Calculated properties

Compound & Symmetry & System & Functional & Remark & Result & experimental value \\
\hline
orthorhombic RuCo & #65 & - & PET-OMat-S (machine-learned potential) & - & E$_{f}$ 0.39 eV/atom & - \\
cubic NaSn$_{3}$ & #221 & - & AM05 & doubtful & density of states N(E) averaged over approximately E$_{F}$ ± 0.2 eV 0.422 states/eV per atom; mean Fermi speed 7.172 10⁵ m/s & - \\
Al₂GaInP₄ & Pm & sheared by +6.75% between the [001] and [100] axes & GFN1-xTB (tight binding) & - & E$_{strain}$ 8.948 meV/atom; shear component of the stress tensor 1.853 GPa & - \\
2H-MoTe$_{2}$ & #194 & - & vdW-DF-cx & - & hole eff. mass (directional harmonic avg.) 1.354 m_0 & - \\
monoclinic ordered AlP$_{0.75}$As$_{0.25}$ & #6 & - & DFT-PBEsol & - & minimum distance from Al to its nearest neighbors 2.364 angstrom; distance from aluminum to the furthest atom in its first coordination sphere 2.451 angstrom & - \\
cubic HfO2 & Fm-3m & - & PBE0@PBE & - & computed energy band gap 6.41 eV & HfO2 (monoclinic, P21/c): band gap = 5.8 eV \\
hexagonal LiBaP & #189 & - & PBE+D3(BJ) & - & K$_{0}$ 40 GPa & - \\
monoclinic ScBN$_{2}$ & #8 & +2.4% biaxial strain in the (100) plane, other dimensions held & DFT-PBEsol & - & mean nearest-neighbor separation 1.716 angstrom; minimum distance from N to its nearest neighbors 1.416 angstrom; distance from nitrogen to the furthest atom in its first coordination sphere 2.368 angstrom & - \\
monoclinic ordered Cd$_{0.25}$Zn$_{0.75}$O & #6 & - & DFT-PBEsol & - & V/N 12.9 Å³ per atom & - \\
monoclinic ordered Cd$_{0.5}$Hg$_{0.5}$S & #8 & +0.5% uniaxial strain along [100] & DFT-r2SCAN & - & hole eff. mass (directional harmonic avg.) 0.220 m_0; E$_{strain}$ 0.070 meV/atom; uniaxial normal stress (compression negative) 0.232 GPa & - \\
orthorhombic WAg & #65 & - & AM05 & - & density of states N(E) averaged over approximately E$_{F}$ ± 0.2 eV 0.706 states/eV per atom; mean Fermi speed 5.575 10⁵ m/s & - \\
Cd5SSe2Te2 & Imm2 & - & PET-OMAD-S+D3(BJ) (machine-learned potential) & - & polycrystalline shear modulus in the Voigt-Reuss-Hill approximation 13.77 GPa; isotropic Young's modulus in the Voigt–Reuss–Hill (VRH) scheme 38.01 GPa; Poisson's ratio ν$_{H}$ in the Hill approximation 0.380; longitudinal sound speed in the polycrystalline material 3.499 km/s; transverse wave speed c$_{T}$ in a polycrystalline solid 1.538 km/s; Debye temperature derived from elastic moduli 168.8 K & - \\
orthorhombic Au$_{4}$CuIn$_{2}$Sn & #25 & at 16 GPa & DFT-PBEsol & - & V/N 17.0 Å³ per atom & - \\
trigonal ordered GaSe$_{0.75}$S$_{0.25}$ & #156 & - & PET-OMat-S+D3(BJ) (machine-learned potential) & without LO-TO splitting & highest Γ-point phonon frequency 321 cm⁻¹ & GaSe0.75S0.25 (alloy, P-6m2): highest zone-centre phonon = 324.9 cm⁻¹ (300 K, Raman scattering) \\
monoclinic Na$_{4}$RuPtSb$_{4}$ & #12 & +1.5% uniaxial strain along [010] & MACE-MPA-0 (machine-learned potential) & - & E$_{strain}$ 0.698 meV/atom; uniaxial normal stress (compression negative) 0.566 GPa & - \\
trigonal InGaNSb & #156 & - & PET-OMAD-S (machine-learned potential) & without LO-TO splitting & highest Γ-point phonon frequency 674 cm⁻¹ & - \\
cubic ZnTe & #216 & - & DFT-PBE & without LO-TO splitting & highest Γ-point phonon frequency 168 cm⁻¹ & highest zone-centre phonon = 176.8 cm⁻¹ (inelastic neutron scattering at room temperature) \\
B19 TiPd & - & +4.5% uniaxial strain along [010] & DFT-r2SCAN & - & computed energy band gap 0.00 eV & - \\
α-quartz SiO2 & P3221 & - & DFT (LDA) & doubtful: it includes the strain energy of another functional's geometry & structural energy difference relative to the P41212 form -7.29 meV/atom & - \\
monoclinic ordered Sc$_{0.75}$Al$_{0.25}$N & #12 & -1.6% biaxial strain in the (001) plane & PET-OMat-S (machine-learned potential) & without LO-TO splitting & highest Γ-point phonon frequency 675 cm⁻¹ & - \\
orthorhombic Ag$_{2}$CuSn & #31 & - & PET-OMAD-S (machine-learned potential) & - & E$_{f}$ 0.01 eV/atom & - \\
rhombohedral AgNaCl$_{2}$ & #166 & - & PET-MAD-S 1.6 (machine-learned potential) & - & K$_{0}$ 36 GPa & - \\
rock-salt InP & Fm-3m & - & DFT-PBE & - & K$_{0}$ 74 GPa & bulk modulus = 130 GPa (6-coordinate, high-pressure phase) \\
SrTi2ZrO6 & P4/mmm & - & DFT-r2SCAN & doubtful: it includes the strain energy of another functional's geometry & E$_{f}$ -3.09 eV/atom & - \\